| Formula | Space group | System | measured | Functional | Remark | Result |
|---|---|---|---|---|---|---|
| HfAg3S4 (hafnium silver sulfide) | P-43m | neutral S monovacancy, 32-atom simulation cell, with respect to the elemental phases | - | r²SCAN+SOC | doubtful: it includes the strain energy of another functional's geometry | formation energy 1.55 eV |
| intermetallic Ti2CuSn | P4/mmm | Au incorporated on the Cu sublattice, 1 of 8 replaced | - | DFT (r2SCAN) | - | substitution energy -0.56 eV |
| Ba2NiF6 (barium nickel fluoride) | P-3m1 | - | - | PET-OMat-S (machine-learned potential) | - | shear modulus (Hill average) 30.84 GPa; Young's modulus (Hill average) 80.62 GPa; elastic constant C11 112.7 GPa; elastic constant C12 45.12 GPa; elastic constant C13 50.76 GPa; elastic constant C33 108.7 GPa |
| CdSn2I6 (cadmium tin iodide) | C2/m | neutral native I interstitial, 27-atom simulation cell, with respect to the elemental phases | - | DFT (LDA) | doubtful: it includes the strain energy of another functional's geometry | formation energy 0.00 eV |
| O2Si | P1 | - | O2Si (quartz, P3121): band gap 9.0 eV (approximate) | TPSSh | - | calculated widest gap near the Fermi level 7.098 eV; calculated gap between filled and empty levels 7.098 eV |
| quadruple perovskite CaO12Pd3V4 | - | Ta incorporated on the vanadium sublattice, 1 of 8 replaced | - | SCAN+rVV10 | doubtful: it includes the strain energy of another functional's geometry | substitution energy -1.56 eV |
| 1T-Se2Sn | - | - | band gap 1.0 eV (1T layered hexagonal (trigonal), optical absorption) | HSE06+D3 | - | calculated widest gap near the Fermi level 1.449 eV; calculated gap between filled and empty levels 1.449 eV |
| Mg5Ni | P4/mmm | (110) surface, 4.4 Å film | - | DFT-PBEsol | - | work function 3.48 eV |
| Ca2Zn3Ge (calcium zinc germanide) | Pmc21 | (110) surface, t_film = 3.8 Å | - | hybrid DFT (HSE06) | doubtful: it includes the strain energy of another functional's geometry | surface energy 1.06 J/m2 |
| intermetallic TaCo4Cu | F-43m | Li incorporated on the Cu sublattice, 1 of 4 replaced | - | DFT (r2SCAN) | - | substitution energy 0.08 eV |
| Hf8CN7 | P2/m | neutral N vacancy (site 3 of 5), 32-atom cell | - | r²SCAN+D3(BJ)+SOC | - | density of states within about 0.4 eV of the Fermi level 0.247 states/eV per atom |
| AsBr2SbSr4 | I-4m2 | - | - | hybrid DFT (HSE06) | - | shear modulus (Hill average) 16.98 GPa; Young's modulus (Hill average) 41.84 GPa; energy of mixing from Sr2SbBr and Sr2AsBr in the I41/amd structure 6.888 meV/atom; Poisson's ratio (Hill average) 0.232; longitudinal speed of sound in a polycrystal 3.409 km/s; transverse speed of sound in a polycrystal 2.014 km/s |
| intermetallic PdAg | P-6m2 | - | - | optB88-vdW | doubtful: it includes the strain energy of another functional's geometry | formation energy -0.04 eV/atom |
| AsCu4La2P2 | C2221 | - | - | PET-OMat-S (machine-learned potential) | - | bulk modulus 91 GPa |
| Hf2S4Se2Ti | - | neutral Se on the S site (next to 2 Hf and 1 Ti) in a sheet, 27 atoms per supercell | - | hybrid DFT (HSE06) | - | calculated widest gap near the Fermi level 1.084 eV; calculated gap between filled and empty levels 1.084 eV |
| HgSnSe | Cmme | neutral Se-on-Sn antisite, 24-atom cell | - | rev-vdW-DF2 | doubtful: the cell's symmetry or starting geometry may have kept it from a lower structure | mean outward shift of the defect site's first shell of neighbours 0.001 Å; largest shift of a host atom 0.542 Å |
| Sr2CuAgZn | Cm | - | - | MACE-MPA-0 (machine-learned potential) | - | volume 26.3 Å³/atom |
| La2Ru2Ga2C (lanthanum ruthenium gallium carbide) | - | slab cut parallel to the (100) plane, slab thickness of about 13 Å, surface indexed in the ordered cell | - | HSE12s+SOC | - | density of states within about 0.2 eV of the Fermi level 0.485 states/eV per atom |
| intermetallic Ir8Pt | I4/mmm | neutral Ir monovacancy (next to 11 Ir and 1 Pt), 27-atom host supercell, Ir-rich regime | - | MACE-MPA-0 (machine-learned potential) | - | formation energy 1.69 eV |
| Cr8N | P42/mnm | - | - | DFT (r2SCAN) | - | volume 10.8 Å³/atom |
| AsBe2GeP3Si | P1 | - | - | hybrid DFT (HSE06) | - | volume 17.5 Å³/atom |
| NbW5Mo2 | I4/mmm | - | - | r²SCAN+rVV10 | - | density of states within about 0.4 eV of the Fermi level 0.416 states/eV per atom |
| MgFe2 | P63/mmc | neutral Fe vacancy (site 2 of 2), 36-atom cell, Mg-rich | - | DFT (LDA) | doubtful: it includes the strain energy of another functional's geometry | formation energy 2.25 eV |
| TiTa2Sb (titanium tantalum antimonide) | P42/mmc | Hf incorporated on the Ti sublattice, 1 of 8 replaced | - | DFT-PBEsol | - | density of states within about 0.4 eV of the Fermi level 0.986 states/eV per atom |
| S3TeW2 | - | Bi incorporated on the W sublattice (next to 5 S and 1 Te) in a sheet, 1 of 12 replaced | - | DFT-PBEsol | - | substitution energy 4.73 eV |
| ScZrP2 (scandium zirconium phosphide) | P4/mmm | Sb incorporated on the P sublattice (next to 2 Sc and 4 Zr), 1 of 16 replaced | - | DFT (r2SCAN) | - | density of states within about 0.4 eV of the Fermi level 0.324 states/eV per atom |
| Sc3CP | Cmcm | - | - | hybrid DFT (HSE06) | doubtful: it includes the strain energy of another functional's geometry | formation energy -1.05 eV/atom |
| MoS2Se2W | P2/m | ultrathin sheet, thickness of 3 layers | - | r²SCAN+D3(BJ) | doubtful | electron affinity 4.53 eV |
| ZrRhAu | I4mm | - | - | hybrid DFT (HSE06) | - | density of states within about 0.4 eV of the Fermi level 0.405 states/eV per atom |
| Ge3Si5Ta2Ti2 | C2 | neutral Ti monovacancy (next to 4 Ge, 6 Si and 4 Ta), 24 atoms per supercell | - | WC | - | density of states within about 0.4 eV of the Fermi level 0.321 states/eV per atom |
| AlAs2In3Sb2 | P1 | neutral Sb on the In site (site 2 of 3), 32-atom simulation cell, with respect to the elemental phases | - | DFT-PBEsol | doubtful | formation energy 1.37 eV |
| pyrite N2Pt | - | Cr incorporated on the Pt sublattice, 1 of 8 replaced | - | vdW-DF-cx+U | doubtful: the moment doesn't fit the electron count, so bands are partly filled on this k-mesh | calculated widest gap near the Fermi level 0.957 eV; calculated gap between filled and empty levels 0.000 eV |